Calculated properties

WPt₃ (space group I4/mmm, tetragonal) by DFT (r2SCAN) -> mean atomic volume 15.2 A^3/atom
Mo2NiPd11Zn2 (space group I4/mmm) by PET-OMat-S (machine-learned potential) -> mean atomic volume 14.8 A^3/atom
ordered CdS₀.₂₅Se₀.₇₅ (space group Amm2, orthorhombic) by DFT (r2SCAN) -> mean atomic volume 28.0 A^3/atom
L12 FePd₃ by DFT-LDA -> mean atomic volume 13.6 A^3/atom
Cd2Nb2O7 (space group C2/m) by DFT (PBEsol) -> mean atomic volume 15.3 A^3/atom [experiment: Cd2Nb2O7 (Fd-3m): volume = 12.67 Å³/atom (diffraction)]
Ge₂Si₅C (space group Cm, monoclinic) by DFT (r2SCAN) -> mean atomic volume 18.9 A^3/atom
Zr₆N₅O (space group C2/m, monoclinic) by MACE-MPA-0 (machine-learned potential) -> mean atomic volume 12.4 A^3/atom
Sc₄AsTe₂Se₂ (space group C2/m, monoclinic) by DFT (PBEsol) -> mean atomic volume 23.5 A^3/atom
CuNiO₂ (space group I4₁22, tetragonal) by MACE-MPA-0 (machine-learned potential) -> mean atomic volume 11.0 A^3/atom
ScGe₃ (space group P6₃/mmc, hexagonal) by DFT (PBEsol) -> mean atomic volume 17.9 A^3/atom
ordered In₀.₆Ga₀.₄As₀.₄Sb₀.₆ (space group I4̄m2, tetragonal) by SevenNet-0 (machine-learned potential) -> mean atomic volume 31.1 A^3/atom
SrMgZn₂Si₂ (space group P3̄m1, trigonal) by DFT (r2SCAN) -> mean atomic volume 20.1 A^3/atom
Sr₃Bi₂O (space group Cmcm, orthorhombic) by DFT (r2SCAN) -> mean atomic volume 31.1 A^3/atom
MgZnScAs₂ (space group P3m1, trigonal) by DFT (r2SCAN) -> mean atomic volume 19.8 A^3/atom
Cs₅CuBi₂ (space group R3̄m, rhombohedral) by hybrid DFT (HSE06) -> mean atomic volume 47.7 A^3/atom
TaNi₂Zn (space group P4/mmm, tetragonal) by DFT (PBEsol) -> mean atomic volume 12.7 A^3/atom